LiZnAl3P4 (space group P-4m2) by r2SCANh -> formation enthalpy -0.71 eV per atom
Al3SbSe4 (space group C2/m, monoclinic) by r2SCAN+rVV10 -> formation enthalpy -0.80 eV per atom
niobium iridium silicide Nb6IrSi (space group Pm-3, cubic) by r2SCAN -> formation enthalpy -0.43 eV per atom
ZrCo3 intermetallic (space group P-4m2, tetragonal) by PBE -> formation enthalpy -0.24 eV per atom
Rh3CdPb2 intermetallic (space group P6/mmm, hexagonal) by r2SCAN -> formation enthalpy -0.12 eV per atom
copper tantalum selenide (space group P-43m, cubic) by vdW-DF-cx -> formation enthalpy -0.45 eV per atom
thorium platinum arsenide Th3Pt3As4 (space group I-43d, cubic) by PBE -> formation enthalpy -1.17 eV per atom
thallium zirconium sulfide Tl2ZrS3 (space group P21/m, monoclinic) by rev-vdW-DF2 -> formation enthalpy -1.07 eV per atom
Li5Sn intermetallic (space group Cmcm, orthorhombic) by PBE -> formation enthalpy -0.29 eV per atom
magnesium nickel fluoride MgNiF5 (space group P-1, triclinic) by r2SCAN+U -> formation enthalpy -2.64 eV per atom
Fe2GeO4 (space group Fd-3m) by r2SCAN -> formation enthalpy -1.54 eV per atom
CrSi2 (space group P6422) by PBE -> formation enthalpy -0.36 eV per atom [experimental value: formation enthalpy = -23 kcal/mol (298 K)]
tetragonal lead titanate (space group P4mm, tetragonal) by PBE -> formation enthalpy -2.31 eV per atom [experimental value: formation enthalpy = -1194 kJ/mol (298 K, Kubaschewski's thermochemical tables)]
magnesium borohydride (space group P-3m1, trigonal) by r2SCAN+rVV10 -> formation enthalpy -0.14 eV per atom
Rb4CuSi2O7 (space group P-1, triclinic) by r2SCAN -> formation enthalpy -2.25 eV per atom
GdCrO3 (space group Pnma) by PBE -> formation enthalpy -2.76 eV per atom